First-principles data

Calculations on Ba2LaNbO6 [C2/m] with HSE03 yield a calculated maximum gap around the Fermi energy of 4.346 eV and a calculated occupied-unoccupied gap of 4.346 eV.

With DFT (LDA), we obtain for GeSi<sub>2</sub>O<sub>6</sub> [#5] a calculated maximum gap around the Fermi energy of 4.553 eV and a calculated occupied-unoccupied gap of 4.553 eV.

With DFT (r2SCAN), we obtain for Sn<sub>3</sub>Ge<sub>3</sub>N<sub>8</sub> [#174] a calculated maximum gap around the Fermi energy of 1.158 eV and a calculated occupied-unoccupied gap of 1.158 eV.

Calculations on Hf<sub>3</sub>TiS<sub>4</sub>Se<sub>4</sub> [#156] with PBEsol0 yield a calculated maximum gap around the Fermi energy of 1.438 eV and a calculated occupied-unoccupied gap of 1.438 eV.

Experiment gives Ag3SBr (cubic anti-perovskite, Pm-3m) a band gap of 0.97 eV (film, photothermal deflection spectroscopy). With DFT (r2SCAN), we obtain for Ag<sub>3</sub>SBr [#146] a calculated maximum gap around the Fermi energy of 0.969 eV and a calculated occupied-unoccupied gap of 0.969 eV.

When undoped MgO (rock-salt, Fm-3m) is measured, the band gap is 7.8 eV (approximate). With DFT-PBE, we obtain for a neutral Mg vacancy in wurtzite MgO [P63mc] (36-atom cell) a calculated maximum gap around the Fermi energy of 3.245 eV and a calculated occupied-unoccupied gap of 0.000 eV.

Calculations on silicon-site iron in kalsilite (KAlSiO<sub>4</sub>) [#173] (1 of 6 replaced) with PBE0 yield a calculated maximum gap around the Fermi energy of 2.605 eV, a calculated occupied-unoccupied gap of 2.101 eV, a net spin magnetic moment per cell of 4 μB and a largest on-site spin moment of 3.451 μB.

With vdW-DF-C09, we obtain for a neutral chlorine monovacancy in a sheet of CrOCl (24-site supercell) a calculated maximum gap around the Fermi energy of 0.634 eV and a calculated occupied-unoccupied gap of 0.634 eV.

When MgZn2O3 (alloy, P63mc) is measured, the band gap is 3.99 eV (film, optical transmission). With hybrid DFT (HSE06), we obtain for oxygen-site nitrogen (site 2 of 3) in MgZn<sub>2</sub>O<sub>3</sub> [#36] (with 16.7% nitrogen) (remark: doubtful) a calculated maximum gap around the Fermi energy of 1.953 eV, a net spin magnetic moment per cell of 0.499 μB and a largest on-site spin moment of 0.286 μB.

With B3LYP, we obtain for InAlSb2 [P-4m2] a calculated maximum gap around the Fermi energy of 1.917 eV and a calculated occupied-unoccupied gap of 1.917 eV.

Calculations on HfSnSe<sub>4</sub> [#164] with DFT (LDA) yield a calculated maximum gap around the Fermi energy of 0.296 eV and a calculated occupied-unoccupied gap of 0.296 eV.

Calculations on a neutral sulfur-on-selenium antisite in a sheet of HfSSe (36-site supercell) with WC yield a calculated maximum gap around the Fermi energy of 0.650 eV and a calculated occupied-unoccupied gap of 0.650 eV.

When undoped ZnTe (F-43m) is measured, the band gap is 2.3 eV (300 K). Calculations on a neutral tellurium monovacancy in ZnTe (32-site supercell) with HSE06@PBE yield a calculated maximum gap around the Fermi energy of 2.210 eV and a calculated occupied-unoccupied gap of 2.210 eV.

Calculations on aluminum-site titanium in YInAlN<sub>3</sub> [#156] (1 of 9 replaced) with PBE0+D3(BJ) (remark: doubtful: the step to a band edge, which was taken from another method's bands, may not hold here) yield a calculated maximum gap around the Fermi energy of 1.749 eV and a calculated occupied-unoccupied gap of 1.749 eV.

Calculations on zinc-site gold in AlGaZnO<sub>4</sub> [#74] (1 of 4 replaced) with DFT (LDA) (remark: doubtful: the moment doesn't fit the electron count, so bands are partly filled on this k-mesh) yield a calculated maximum gap around the Fermi energy of 1.399 eV and a calculated occupied-unoccupied gap of 0.000 eV.

Experimentally, FeScO3 (R3c) has an ordered moment of 3.71 μB (for Fe, 5 K, neutron powder diffraction). Calculations on FeScO<sub>3</sub> [#155] with PBEsol0 yield a calculated maximum gap around the Fermi energy of 4.801 eV, a calculated occupied-unoccupied gap of 4.801 eV and a largest on-site spin moment of 3.947 μB.

Calculations on α-LiH<sub>2</sub>N with DFT-PBEsol yield a calculated maximum gap around the Fermi energy of 3.249 eV and a calculated occupied-unoccupied gap of 3.249 eV.

With vdW-DF2, we obtain for Cs2PbO3 [Cmc21] a calculated maximum gap around the Fermi energy of 1.657 eV and a calculated occupied-unoccupied gap of 1.657 eV.

In the lab, MoSSe (P3m1) shows an optical gap of 1.78 eV (film, 1 layer, 0 K, photoluminescence of the neutral exciton). Calculations on molybdenum-site aluminum (next to 6 S) in MoSSe [#187] (1 of 8 replaced) with PBE+D3(BJ) yield a calculated maximum gap around the Fermi energy of 0.564 eV and a calculated occupied-unoccupied gap of 0.000 eV.

With PBE0, we obtain for Cd2SeSO8 [Pm, monoclinic] a calculated maximum gap around the Fermi energy of 4.813 eV and a calculated occupied-unoccupied gap of 4.813 eV.

Calculations on HfTi<sub>2</sub>VO<sub>8</sub> [#6] with DFT-PBEsol yield a calculated maximum gap around the Fermi energy of 2.597 eV and a calculated occupied-unoccupied gap of 0.201 eV.

Experiment gives RbI (Fm-3m) an optical gap of 5.7 eV (lowest absorption peak). Calculations on NaCl-type RbI with hybrid DFT (HSE06) yield a calculated maximum gap around the Fermi energy of 4.772 eV and a calculated occupied-unoccupied gap of 4.772 eV.

Calculations on neutral interstitial selenium in AlSe [#12] (36-site supercell) with vdW-DF-C09 yield a calculated maximum gap around the Fermi energy of 1.696 eV and a calculated occupied-unoccupied gap of 1.696 eV.

With HSEsol, we obtain for a neutral Li interstitial in MgHfTa2O8 [P2] (24-atom cell) a calculated maximum gap around the Fermi energy of 5.043 eV and a calculated occupied-unoccupied gap of 0.000 eV.